First-principles data

Compound; Space group; System; Method; Remark; Result; observed
trigonal Ge2Al2S5; P-3m1, No. 164; 2D slab, thickness 1 layer; SevenNet-0 (machine-learned potential); doubtful: it includes the strain energy of another functional's geometry; ΔEf -0.58 eV atom⁻¹; -
Co2GeSi; P21; (001) surface, 9.0 Å film; DFT (PBE); doubtful: it includes the strain energy of another functional's geometry; surface energy σ 1.73 J/m^2; -
beta-GaAlO3; C2/m, No. 12; (100) facet, 11.8 Å thin film; DFT (PBE); -; surface energy σ 0.64 J/m^2; -
BaNiS2; P4/nmm; -; DFT (PBEsol); -; DOS near EF (about ±0.4 eV) 0.526 states/eV per atom; -
tetragonal SrTiO3; I4/mcm; (100) surface, 11.1 Å film; r2SCAN+D3(BJ)-ATM; -; computed lowest direct bandgap 2.945 eV; bulk SrTiO3 (perovskite, I4/mcm): band gap = 3.26 eV (single crystal, 3 K, optical absorption)
In4YGaAl6N12; P1; -; DFT (PBEsol); -; ΔEf -0.84 eV atom⁻¹; -
tetragonal HfO2; -; (100) facet, 7.2 Å thin film; MACE-MPA-0 (machine-learned potential); -; surface energy σ 0.97 J/m^2; -
CuPt-ordered Ga2PAs; R3m, No. 160; neutral V(Ga) defect (next to 1 As and 3 P), 28-atom supercell, referenced to the pure elements; DFT (LDA); doubtful: it includes the strain energy of another functional's geometry; formation enthalpy 4.36 eV; -
monoclinic In2Al5AsSb6; Cm, No. 8; -; DFT (LDA); -; CBM effective mass 0.06 mₑ; -
SiC; Cm; neutral C vacancy (next to 3 C), 30-atom cell; DFT (PBE); doubtful; DOS near EF (about ±0.4 eV) 0.184 states/eV per atom; -
BiSbSe2Te; P2/m; sheet, 2 layers; PBE+D3(BJ); -; computed band gap 0.54 eV; bulk BiSbSe2Te (alloy, R-3m): band gap = 0.16 eV (300 K, onset of infrared transmittance)
cubic Nb; Im-3m, No. 229; (110) facet, 7.0 Å thin film; DFT (PBEsol); -; work function 4.28 eV; work function = 4.63 eV ((110) face)
WMo3STe7; P3m1; neutral Mo vacancy (site 3 of 3), 36-atom cell, from the pure elements; rev-vdW-DF2; -; formation enthalpy 3.30 eV; -
orthorhombic KNaLa2Ti4O12; Imm2, No. 44; -; RPBE; doubtful: it includes the strain energy of another functional's geometry; ΔEf -2.83 eV atom⁻¹; -
orthorhombic Ca2SnO4; Pbam, No. 55; (010) facet, 9.7 Å thin film; DFT (PBEsol); -; "average nearest-neighbour interatomic distance 2.122 angstrom; film thickness (nucleus to nucleus) 8.418 angstrom; shortest interatomic distance 2.018 angstrom"; -
PdAl; P213; -; DFT (PBEsol); -; computed band gap 0.00 eV; -
SnMoO5; Pmc21; -; DFT (r2SCAN); -; volume 15.9 A^3/atom; -
α-cristobalite GeO2; P41212; (001) surface, 5.5 Å film; DFT (PBE); -; surface energy σ 1.38 J/m^2; -
Li4Mg4AsP3; P-43m; -; MACE-MPA-0 (machine-learned potential); -; bulk modulus B 59 GPa; -
monoclinic Ge5Si7; Cm, No. 8; -; DFT (LDA); -; "computed widest DOS gap near the Fermi level EF 0.468 eV; computed gap between the highest occupied and lowest unoccupied levels 0.468 eV"; -
tetragonal InBi; P4/nmm, No. 129; (100) facet, 14.7 Å thin film; DFT (PBEsol); -; work function 4.13 eV; -
orthorhombic NbWMo2S8; Pmm2, No. 25; -; PBE+D3(BJ); -; DOS near EF (about ±0.4 eV) 0.240 states/eV per atom; -
Hf5C2N3; R-3m; (100) surface, 5.6 Å film; DFT (PBE); -; DOS near EF (about ±0.2 eV) 0.529 states/eV per atom; -
Ga2SeS; C2/m; sheet, 2 layers; PBE+D3(BJ); -; cleaving energy 0.29 J/m^2; -